Calculated properties

Task: estimate the OFR2 result for delafossite PdCoO2 (space group R-3m) (-1% strain applied along the [0001] axis).
Answer: calculated bandgap 0.00 eV
When unstrained PdCoO2 (delafossite, R-3m) is measured, the band gap is 0 eV (metallic, no gap).

Q: What does HSE06 give for Co3NiAl2 (space group Cm) (+1.6% (100) biaxial strain, out-of-plane dimension fixed)?
A: The calculated bandgap is 0.00 eV.

Q: What does rev-vdW-DF2 give for VPt2Se6 (space group P-3m1)?
A: The calculated bandgap is 0.00 eV.

Task: estimate the HSE06 result for MgZrF6 (space group P4/mmm).
Answer: calculated bandgap 1.81 eV

Q: What does r²SCAN give for USSe (space group Pnma) (+1.5% strain applied along the [100] axis)?
A: The calculated bandgap is 0.00 eV.

Task: estimate the PBEsol+SOC result for PuSi2 (space group Cmmm).
Answer: calculated bandgap 0.00 eV

Task: estimate the HSE06 result for Hf3ZrPd4Ge4 (space group Cm) (-0.5% uniaxial strain along [100]).
Answer: calculated bandgap 0.00 eV

Q: What does HSEsol give for Nb3MnSi2Sn2 (space group P-6m2)?
A: The calculated bandgap is 0.00 eV.

Task: estimate the GW (G₀W₀@HSE06) result for C6H8Al2O4 (space group P-1) (+1% strain applied along the [001] axis).
Answer: calculated bandgap 5.21 eV

Q: What does HSE06+D3 give for AgNCO (space group Cmcm) (pressurized to 4 GPa)?
A: The calculated bandgap is 3.07 eV.
Experiment gives AgNCO (Cmcm) at ambient pressure an optical gap of 4.0 eV (optical).

Q: What does r²SCAN give for NaCuCdS2 (space group P3m1) (at 6 GPa)?
A: The calculated bandgap is 0.73 eV.

Task: estimate the PBEsol result for CoCu6 (space group R-3m).
Answer: calculated bandgap 0.00 eV

Q: What does HSE06 give for ordered In0.5Al0.5As0.5Sb0.5 (space group P21/m) (constrained to the InAlPSb lattice)?
A: The calculated bandgap is 0.00 eV.

Task: estimate the HSE06 result for Co9InSn2 (space group P-3m1).
Answer: calculated bandgap 0.00 eV

Task: estimate the HSE06 result for Mg2Ta2O7 (space group C2/m) (-0.5% strain applied along the [100] axis).
Answer: calculated bandgap 5.44 eV

Q: What does r²SCAN give for Cs2ZnCl3F2 (space group Amm2) (+1% strain applied along the [010] axis)?
A: The calculated bandgap is 0.00 eV.

Q: What does mBJ give for LiBGeO4 (space group I-4)?
A: The calculated bandgap is 7.12 eV.

Q: What does LDA give for CBr2Se4 (space group Pna21) (pressurized to 1 GPa)?
A: The calculated bandgap is 1.07 eV.

Task: estimate the GW (G₀W₀@PBE) result for Ga2Zn2O5 (space group P-3m1).
Answer: calculated bandgap 3.02 eV

Q: What does HSE06 give for Sc3Cu4 (space group I4/mmm) (-0.8% biaxial strain in the (001) plane)?
A: The calculated bandgap is 0.00 eV.

Task: estimate the SCAN result for VGe2 (space group Fddd).
Answer: calculated bandgap 0.00 eV

Q: What does HSE06 give for Ca4N2Se (space group Cmcm)?
A: The calculated bandgap is 1.76 eV.

Task: estimate the HSE06 result for TaRuCu3Pt (space group Cm) (Cm order with 42% unlike pairs).
Answer: calculated bandgap 0.00 eV

Task: estimate the rVV10 result for C8H20AuF6N4P (space group C2/m).
Answer: calculated bandgap 3.32 eV